Q: What does PBEsol give for trigonal Ge2SnS3 in P-3m1?
A: The formation energy is -0.32 eV per atom.

Task: estimate the PBEsol result for orthorhombic Fr8Pd4Bi3Sb in Imm2.
Answer: density of states within about 0.4 eV of the Fermi level 0.709 states/eV per atom

Q: What does r2SCAN give for bct indium?
A: The calculated band gap is 0.00 eV.
When it is measured, the band gap is 0 eV (a metal, no gap).

Task: estimate the PBEsol result for monoclinic NiNb2Se6 in C2/m (remark: doubtful: it includes the strain energy of another functional's geometry).
Answer: formation energy -0.65 eV per atom

Task: estimate the PBEsol result for trigonal HfMoSi2C4 in P3m1.
Answer: formation energy 0.17 eV per atom

Task: estimate the r²SCAN+D3(BJ) result for rhombohedral C4Cl3CoO4Si in R3 (at 3 GPa).
Answer: electron effective mass 5.80 electron masses

Task: estimate the PBEsol result for trigonal Hf2TaV3C4 in P-3m1.
Answer: formation energy -0.46 eV per atom

Q: What does PBEsol give for orthorhombic Sr2Au3Ag4 in Fmmm (+1.5% uniaxial strain along [001], other dimensions held)?
A: The density of states within about 0.2 eV of the Fermi level is 0.335 states/eV per atom, the energy relative to the unstrained cell is 1.905 meV/atom and the uniaxial stress, positive in tension is 1.770 GPa.

Task: estimate the HISS result for rhombohedral Zr2OsCo in R-3m (+3% biaxial strain in the (110) plane) (remark: not the ground state).
Answer: calculated band gap 0.00 eV

Q: What does PBEsol give for cubic SrMnGa3 in Pm-3m?
A: The shear modulus (Hill average) is 38.72 GPa, the Young's modulus (Hill average) is 97.77 GPa, the largest spin moment on one atom is 1.158 μB, the Poisson's ratio (Hill average) is 0.263, the longitudinal speed of sound in a polycrystal is 4.536 km/s and the transverse speed of sound in a polycrystal is 2.574 km/s.

Q: What does LDA give for B20 chromium monosilicide?
A: The density of states within about 0.2 eV of the Fermi level is 1.054 states/eV per atom.

Task: estimate the PBEsol result for rhombohedral TiSn3S7Se in R3m (+2% uniaxial strain along [0001], other dimensions held).
Answer: energy relative to the unstrained cell 2.206 meV/atom and uniaxial stress, positive in tension 1.662 GPa

Q: What does PET-OMat-S (machine-learned potential) give for rhombohedral Cr2Ti3Hf2N7 in R3m?
A: The bulk modulus is 244 GPa.

Task: estimate the mTASK result for monoclinic Ag2ZnSnSTe3 in Cm (+2% biaxial strain in the (001) plane).
Answer: onset of strong absorption (10 per μm) 1.484 eV, reflectance at 589 nm 21.76 %, refractive index at 589 nm 2.538, extinction coefficient at 589 nm 0.677, refractive index at 193 nm 2.056 and extinction coefficient at 193 nm 1.803

Task: estimate the r2SCAN result for rhombohedral Ta2W4Mo in R-3m (-2.4% uniaxial strain along [0001]).
Answer: volume 16.3 Å³ per atom

Task: estimate the HSE06 result for tetragonal NaAgGa2S4 in I-42m.
Answer: calculated smallest direct gap 2.425 eV

Task: estimate the PET-OMAD-S (machine-learned potential) result for Ti4NiRh in P4/mmm.
Answer: volume 14.5 Å³ per atom

Q: What does MACE-MPA-0 (machine-learned potential) give for Tl6OSe2 in P-3m1?
A: The volume is 32.2 Å³ per atom.

Q: What does r2SCAN give for RuCu8 in I4/mmm?
A: The volume is 11.8 Å³ per atom.

Q: What does PBEsol give for orthorhombic Hg2CdO3 in Cmc2_1?
A: The volume is 17.1 Å³ per atom.

Q: What does PET-MAD-S 1.6 (machine-learned potential) give for tetragonal CsRbH2 in P4/mmm (+2.4% biaxial strain in the (110) plane)?
A: The volume is 26.7 Å³ per atom.

Q: What does MACE-MPA-0 (machine-learned potential) give for tetragonal Hf4ZrFe5 in P4/mmm?
A: The bulk modulus is 145 GPa.

Task: estimate the r2SCAN result for cubic TlHgF3 in Pm-3m (remark: doubtful: two programs disagree under PBEsol).
Answer: volume 18.7 Å³ per atom

Task: estimate the SevenNet-l3i5 (machine-learned potential) result for orthorhombic TiTe3Se in Ama2.
Answer: formation energy -0.54 eV per atom